Computed values

| crystal | space group | system | measured | theory | remark | magnetization M [μB per atom] |
|---|---|---|---|---|---|---|
| VSnO₄ | Pnc2 | - | - | DFT (LDA) | - | 0.2 |
| Co2GeSi | P21/m | - | - | DFT-PBEsol | - | 0.1 |
| TaCr4C5 | R-3m | spins ferromagnetic | - | DFT-PBEsol | doubtful | 0.5 |
| KNaCo4Se4 | C2/m | - | - | DFT-r2SCAN | - | 0.9 |
| Mn₃FeSi₄ | R3 | [1-100]–[0001] shear strain: +4.5% | - | DFT (LDA) | - | 0.4 |
| MnPtAs | F-43m | on the lattice of MnPtSb | - | DFT-r2SCAN | - | 1.4 |
| Cd₂MnZnO₄ | Cm | - | - | DFT-PBE | - | 0.6 |
| WMn | R-3m | - | - | DFT-PBEsol | not the ground state; doubtful | 0.5 |
| Mn₂NiMgAl₄ | Pmmm | - | - | DFT-PBEsol | - | 0.5 |
| PbGeMo2Te6 | R3 | +3% biaxial strain in the (0001) plane | - | r²SCAN+rVV10 | - | 0.4 |
| Li2Mn3GaO8 | R-3m | +2.25% shear strain between [11-20] and [0001] | - | DFT-PBEsol | - | 0.6 |
| Mn₂AlBi | Pmn2₁ | - | - | LAK | - | 1.8 |
| CoPt₂Ni | Cm | -1.5% [100] uniaxial strain | - | DFT-PBE | - | 0.8 |
| MnS | R-3m | -3.6% biaxial strain in the (0001) plane, other dimensions held | - | DFT-r2SCAN | - | 0.0 |
| Fe₃Ir₆GeSi₂ | P-3m1 | - | - | DFT-PBEsol | - | 0.9 |
| MgDy | Pm-3m | - | - | LDA (VWN) | - | 2.4 |
| Mn2NCl | P3m1 | +1.2% biaxial strain in the (0001) plane | - | DFT-PBE | - | 0.9 |
| Pb2TiMnO6 | P4/mmm | - | - | DFT-r2SCAN | - | 0.3 |
| Ni₃Pd | P-6m2 | - | Ni0.75Pd0.25 (alloy, Fm-3m): saturation moment per atom 0.59 μB | SCAN | - | 0.7 |
| AlBiFe2O6 | R3 | +3% uniaxial strain along [0001] | - | RPBE | - | 0.0 |
| MoVSe₄ | Pc | - | - | DFT (LDA) | - | 0.2 |
| AlMoCo₆ | P-6m2 | (11-20) biaxial strain, ε = -0.8% | - | DFT-PBE | - | 0.6 |
| MnAsO₄F | Pnma | - | - | PBE+U | - | 0.4 |
| FeSi | P6₃/mmc | wurtzite starting geometry | FeSi (phase not stated): saturation moment per atom 0.1 μB (5 K, disordered alloy, per Fe atom, magnetisation measurements) | DFT-PBE | - | 0.7 |